Computed values

Q: What does CHGNet 0.3.0 (machine-learned potential) give for zinc blende AlAs (under biaxial strain of -0.8% in the (110) plane)?
A: The volume is 23.4 Å³ per atom.
In experiments on unstrained AlAs (F-43m), the volume is 22.67 Å³/atom (diffraction).

Task: estimate the PW91 result for PtNi in R-3m.
Answer: net magnetic moment 0.48 μB per atom
In the lab, PtNi (disordered, Fm-3m) shows a saturation moment per atom of 0.25 μB (disordered, vibrating sample magnetometer).

Q: What does rev-vdW-DF2 give for PbGeSSe in Amm2, no. 38?
A: The density is 6.669 g/cm³, the mean distance to the nearest neighbour is 2.657 Å, the lattice constant a is 4.199 Å, the lattice constant b is 4.094 Å, the lattice constant c is 11.32 Å and the mean distance from the Ge site to its 5 nearest neighbours is 2.836 Å.

Task: estimate the PET-OMat-S (machine-learned potential) result for TiHf₄C₅ in Immm, no. 71.
Answer: volume 12.1 Å³ per atom

Q: What does PBE+D3(BJ) give for ReMo₃S₈ in P6̄m2, no. 187 (under biaxial strain of +0.8% in the (0001) plane)?
A: The strain normal to the (0001) plane is -0.370 %.

Task: estimate the DFT (PBEsol) result for AgAsSe₂ in R3̄m, no. 166.
Answer: volume 20.6 Å³ per atom
Experimentally, it has a volume of 22.54 Å³/atom (diffraction).

Q: What does PBE0@PBE give for GaAlIn₂Se₆ in P1, no. 1 (at the lattice parameters of In₂AlGaS₆)?
A: The theoretical smallest direct gap is 2.212 eV.

Q: What does DFT (PBE) give for MnNi2Au in Pmm2?
A: The density of states within about 0.2 eV of the Fermi level is 0.930 states/eV per atom, the mean Fermi velocity is 2.440 10⁵ m/s, the spin polarisation near the Fermi level is -53.32 % and the largest spin moment on one atom is 3.584 μB.